First-principles data

BeZn$_{3}$Se$_{4}$(001) surface in I$\bar{4}$2m, tetragonal, a half layer of Zn termination above 2 Se, from the bulk band edges
functional: r²SCAN
electron affinity: 3.13 eV

Mo$_{5}$B$_{2}$P in I4/mcm, tetragonal, B and Mo on each other's sites, charge: 0
functional: r²SCAN
remark: ends as another defect, in which an exchanged atom lies far from the site that it was given
energy to exchange two nearby atoms: 5.12 eV

CuAu-ordered In$_{0.5}$Ga$_{0.5}$P, $\mathrm{P_{In}}$ center
functional: r²SCAN with HSE06 band edges
emission width at 300 K (hole capture at charge +1): 0.31 eV

Cu$_{2}$V$_{0.5}$As$_{1.5}$O$_{7}$ in C2/c, monoclinic, random alloy
functional: r²SCAN
mean nearest neighbour distances (V–O): 1.72 Å
mean nearest neighbour distances (As–O): 1.69 Å

FeCo3Ga2 in P4/mmm, (001) surface, ending in half a plane of Co over Ga, Co and Fe
functional: r²SCAN
outer atoms move out from slab middle (Co): -0.22 Å

ordered Ga$_{0.25}$Al$_{1.75}$O$_{3}$(01$\bar{1}$2) surface in R$\bar{3}$, rhombohedral, a half layer of O termination above 4 O and GaAl$_{3}$, from the bulk band edges
functional: r²SCAN
ionization energy: 8.94 eV

Ga$_{2}$Zr(110) surface in Cmmm, orthorhombic, a half layer of Ga termination above Ga and Zr
functional: r²SCAN
outer atoms move out from slab middle (Ga): 0.05 Å

IGZO in P2/m, monoclinic, $\mathrm{F_{i}}$-$\mathrm{Al_{Zn}}$, ordered alloy
functional: HSE06
remark: F_i can rearrange into a lower defect
binding energy (positive if they attract) (Fermi level at mid-gap): 0.75 eV
binding energy (positive if they attract) (Fermi level at the conduction band's bottom): 0.75 eV
binding energy (positive if they attract) (between neutral defects): 2.83 eV

lanthanum copper oxysulfide in P4/nmm, tetragonal, $\mathrm{N_{S}}$ center
functional: r²SCAN with HSE06 band edges
remark: further charges may be stable
zero phonon line (electron capture at charge 0): 1.84 eV
relaxation energy (electron capture at charge 0): 0.58 eV
mean phonon energy (electron capture at charge 0): 24 meV
lower bound on the Huang Rhys factor (electron capture at charge 0): 23.9
classical barrier to nonradiative capture (electron capture at charge 0): 0.68 eV
emission peak if radiative (electron capture at charge 0): 1.26 eV

ZrSi2O6 in C2/c, interstitial Zr, in the growth that favours it most
functional: r²SCAN with HSE06 band edges
formation energy with Fermi level in mid gap: 1.24 eV

Ga2AlAsTe3 in Cm, (010) surface, ending in Ga2AlAsTe3 over Ga2AlAsTe3
functional: r²SCAN+rVV10
surface energy: 0.53 J/m2

tricalcium tungstate in R$\bar{3}$, rhombohedral, $\mathrm{Nb_{W}}$ center, Wyckoff 3b, (x, y, z) = (0, 0, 0.5)
functional: r²SCAN with HSE06 band edges
transition level above valence band (0/-1): 1.48 eV
transition level below conduction band (0/-1): 3.39 eV

Tl3NbSe4 in I-43m, (110) surface, ending in half a plane of Tl over Se
functional: r²SCAN+rVV10
surface energy: 0.26 J/m2

α-SnO in P4/nmm, Ga on Sn's site next to K on Sn's site
functional: r²SCAN
metastable transition level above valence band (0/-1): 0.25 eV
metastable transition level above valence band (-1/-2): 0.18 eV

BaGeTeO$_{6}$ in P$\bar{6}$c2, hexagonal, $\mathrm{V_{O}}$ center
functional: r²SCAN with HSE06 band edges
remark: further charges may be stable
unpaired electrons (charge +2): 0.00
unpaired electrons (charge +1): 1
unpaired electrons (charge 0): 0.00

Mg5(BO3)3F in Pnma, F vacancy, in the growth that favours it most
functional: r²SCAN with HSE06 band edges
formation energy with Fermi level at valence band top (charge +1): -2.71 eV
formation energy with Fermi level at valence band top (charge 0): 1.88 eV
formation energy with Fermi level at valence band top (charge -1): 7.46 eV

pseudobrookite-type aluminum titanate(100) surface, Al$_{2}$TiO$_{5}$ termination above Al$_{2}$TiO$_{5}$, from the bulk band edges
functional: r²SCAN
electron affinity: 3.28 eV

Al$_{2}$Ti in Cmmm, orthorhombic, neutral $\mathrm{V_{Ti}}$ center, Ti-rich
functional: r²SCAN
defect formation energy: 2.29 eV

La$_{2}$MgRh$_{0.25}$Ti$_{0.75}$O$_{6}$ in P2$_{1}$/c, monoclinic, random alloy
functional: r²SCAN
energy of formation: -3.37 eV/atom

Fe2Al3Si3 in P21/c, (010) surface, ending in Al over Fe4Al4Si6
functional: r²SCAN
tensile surface stress averaged over directions: 1.3 N/m

θ-alumina, migration of the Au interstitial, 1+ charge state
functional: HSE06
migration barrier (along [0 1 0]): 0.35 eV

SrSnSi3O9 in P-6c2, Si vacancy
functional: r²SCAN with HSE06 band edges
unpaired electrons (charge +2): 0.00
unpaired electrons (charge +1): 1
unpaired electrons (charge 0): 0.00
unpaired electrons (charge -1): 1
unpaired electrons (charge -2): 0.00
unpaired electrons (charge -3): 1

Th5Bi3 in P63/mcm, (0001) surface, ending in half a plane of Th over Th3Bi3
functional: r²SCAN+rVV10
work function: 3.13 eV

cadmium germanium nitride in I$\bar{4}$2d, tetragonal, $\mathrm{H_{i}}$ center
functional: DD-RSH-CAM
transition level above valence band (+1/0): 2.23 eV
transition level below conduction band (+1/0): 0.02 eV

simple cubic polonium
functional: r²SCAN+rVV10
states at Fermi level with spin-orbit coupling: 0.57 per eV per atom

CaLi$_{2}$(110) surface in Fd$\bar{3}$m, cubic, a half layer of Li termination above LiCa
functional: r²SCAN
work function: 2.92 eV

chalcopyrite silver aluminum selenide
functional: r²SCAN
volume: 24.6 Å³/atom
lab value: volume 23.83 Å³/atom (diffraction)

ordered Ba$_{0.5}$Sr$_{0.5}$CuSeF in P4mm, Sr-site Li
functional: DD-RSH-CAM
transition level above valence band (0/-1): 0.10 eV
transition level below conduction band (0/-1): 3.35 eV

Sr$_{3}$Ge$_{2}$B$_{6}$O$_{16}$ in P$\bar{1}$, triclinic, self-trapped electron
functional: r²SCAN
trapping energy: 1.33 eV
level below conduction band: 3.70 eV
distortion energy: 2.37 eV
hopping barrier: 0.99 eV

MgHgSe2 in P3m1, Hg on Mg's site, in the growth that favours it most
functional: r²SCAN+rVV10 with HSE06 band edges
formation energy with Fermi level in mid gap: 0.05 eV

defect chalcopyrite Al$_{2}$HgSe$_{4}$, $\mathrm{Si_{Al}}$ center, Wyckoff 2c, x = 0, y = 0.5, z = 0.25, in the chemical potential limit that most favors the defect
functional: r²SCAN with HSE06 band edges
formation energy with Fermi level at valence band top (charge +1): -1.19 eV
formation energy with Fermi level at valence band top (charge 0): 1.20 eV
formation energy with Fermi level at valence band top (charge -1): 4.23 eV

minium (red lead), $\mathrm{H_{i}}$ center, chemical potentials set by the host's decomposition products
functional: r²SCAN with HSE06 band edges
formation energy with Fermi level in mid gap: 0.47 eV